Calculated properties

Crystal; Space group; System; Functional; Remark; Highest optical phonon frequency at Γ [cm⁻¹]; lab value
antimony telluride; #166; external pressure of 2 GPa; PBE+D3; without LO-TO splitting; 165; Sb2Te3 (rhombohedral, R-3m) at ambient pressure: highest zone-centre phonon = 165 cm⁻¹ (Raman spectroscopy)